Computed values

Task: estimate the DFT-r2SCAN result for trigonal zinc oxide in P3m1 (remark: without LO-TO splitting).
Answer: top optical phonon 560 cm⁻¹
In the lab, ZnO (P63mc) shows a highest zone-centre phonon of 551.7 cm⁻¹ (single crystal, 10 K, inelastic neutron scattering).

Q: What does DFT-PBEsol give for tetragonal ZnAgAsO₄ in I4̄ (remark: without LO-TO splitting)?
A: The top optical phonon is 791 cm⁻¹.

Task: estimate the DFT-PBEsol result for monoclinic Zn₂Be₂TeSe₃ in Pm (+2% biaxial strain in the (100) plane, other dimensions held) (remark: without LO-TO splitting).
Answer: top optical phonon 480 cm⁻¹

Task: estimate the DFT-HSE06 result for triclinic calcium aluminum gallium oxide CaAlGa₃O₇ in P1 (remark: without LO-TO splitting).
Answer: top optical phonon 879 cm⁻¹

Q: What does DFT (LDA) give for tetragonal Tl₂HSBr in P4mm (on the lattice of Tl2HSI) (remark: without LO-TO splitting)?
A: The top optical phonon is 2488 cm⁻¹.

Task: estimate the PET-OMAD-S (machine-learned potential) result for tetragonal BeMgGe₂As₄ in I4̄ (remark: without LO-TO splitting).
Answer: top optical phonon 486 cm⁻¹

Q: What does DFT-r2SCAN give for LiCdBO3 in P-1 (remark: without LO-TO splitting)?
A: The top optical phonon is 1265 cm⁻¹.

Q: What does DFT-PBEsol give for La3BiSe3 in C2/m (remark: without LO-TO splitting)?
A: The top optical phonon is 205 cm⁻¹.

Task: estimate the DFT-PBEsol result for monoclinic ZnCu₂GeS₃Te in Cm (+1.5% shear strain between [001] and [010]) (remark: without LO-TO splitting).
Answer: top optical phonon 348 cm⁻¹

Q: What does AM05 give for cubic intermetallic NaMgBi in F4̄3m (remark: without LO-TO splitting)?
A: The top optical phonon is 188 cm⁻¹.

Task: estimate the SevenNet-l3i5 (machine-learned potential) result for rhombohedral cadmium iridium fluoride CdIrF₆ in R3̄ (remark: without LO-TO splitting).
Answer: top optical phonon 595 cm⁻¹

Task: estimate the DFT-PBEsol result for MgCuZn2 in I-4m2 (remark: without LO-TO splitting).
Answer: top optical phonon 282 cm⁻¹

Task: estimate the HSE06+D3(BJ) result for TiSnPtSe6 in P3m1 (remark: without LO-TO splitting).
Answer: top optical phonon 305 cm⁻¹

Task: estimate the r2SCAN+D4 result for Na6OSe2 in P-3m1 (on the lattice of Na6OTe2) (remark: without LO-TO splitting).
Answer: top optical phonon 356 cm⁻¹

Q: What does PET-OMat-S+D3(BJ) (machine-learned potential) give for orthorhombic bismuth gallium telluride BiGaTe₃ in Cmc2₁ (remark: without LO-TO splitting)?
A: The top optical phonon is 221 cm⁻¹.

Task: estimate the DFT-r2SCAN result for orthorhombic Hf₃SiC in Cmcm (remark: without LO-TO splitting).
Answer: top optical phonon 633 cm⁻¹

Task: estimate the HSE03 result for trigonal Cd₃MgS₃Se in P3m1 (at 2 GPa) (remark: without LO-TO splitting).
Answer: top optical phonon 332 cm⁻¹

Q: What does SevenNet-l3i5 (machine-learned potential) give for monoclinic ZrNa₂RbKTe₄ in P2 (remark: without LO-TO splitting)?
A: The top optical phonon is 225 cm⁻¹.

Task: estimate the PET-OMAD-S (machine-learned potential) result for monoclinic intermetallic Ti₃WAl₄ in C2/m (remark: without LO-TO splitting).
Answer: top optical phonon 350 cm⁻¹

Task: estimate the PET-MAD-S 1.6 (machine-learned potential) result for tetragonal gold copper titanium sulfide Au₂Cu₂TiS₄ in I4̄2m (remark: without LO-TO splitting).
Answer: top optical phonon 413 cm⁻¹

Task: estimate the PET-MAD-S 1.6 (machine-learned potential) result for tetragonal intermetallic YScAuAg in P4mm (remark: without LO-TO splitting).
Answer: top optical phonon 204 cm⁻¹

Q: What does DFT-PBEsol give for rhombohedral potassium azide in R3̄m (+2.25% shear strain between [1-100] and [11-20]) (remark: without LO-TO splitting)?
A: The top optical phonon is 2135 cm⁻¹.
When unstrained KN3 (I4/mcm) is measured, the highest zone-centre phonon is 2002 cm⁻¹ (infrared).

Q: What does DFT (LDA) give for La2Ge2Se in R-3m (+2.25% shear strain between [0001] and [11-20]) (remark: without LO-TO splitting)?
A: The top optical phonon is 197 cm⁻¹.

Task: estimate the DFT-PBEsol result for orthorhombic AlInAsBi in Pmm2 (remark: without LO-TO splitting).
Answer: top optical phonon 307 cm⁻¹

Task: estimate the GAM result for Ta2Nb in P4/nmm (remark: without LO-TO splitting).
Answer: top optical phonon 213 cm⁻¹

Task: estimate the PET-OMat-S (machine-learned potential) result for Zn7S4Se3 in R3m (remark: without LO-TO splitting).
Answer: top optical phonon 320 cm⁻¹

Task: estimate the DFT (LDA) result for rhombohedral Ga₂CaSb₂O₇ in R32 (remark: without LO-TO splitting).
Answer: top optical phonon 842 cm⁻¹

Q: What does PET-OMat-S (machine-learned potential) give for Ni2CuAl3 in Cmmm (at 20 GPa) (remark: without LO-TO splitting)?
A: The top optical phonon is 402 cm⁻¹.

Q: What does DFT-r2SCAN give for CaSiTeO6 in P-6c2 (+1.5% uniaxial strain along [0001]) (remark: without LO-TO splitting)?
A: The top optical phonon is 826 cm⁻¹.

Task: estimate the DFT-r2SCAN result for monoclinic intermetallic Mg₆IrRh₂Cu₃ in C2/m (at 6 GPa) (remark: without LO-TO splitting).
Answer: top optical phonon 366 cm⁻¹

Task: estimate the PET-OMat-S (machine-learned potential) result for trigonal intermetallic CoCu₂In₂ in P3m1 (at 8 GPa) (remark: without LO-TO splitting).
Answer: top optical phonon 243 cm⁻¹

Task: estimate the DFT-PBEsol result for rhombohedral LaGaO3 in R-3c (at 10 GPa) (remark: without LO-TO splitting).
Answer: top optical phonon 761 cm⁻¹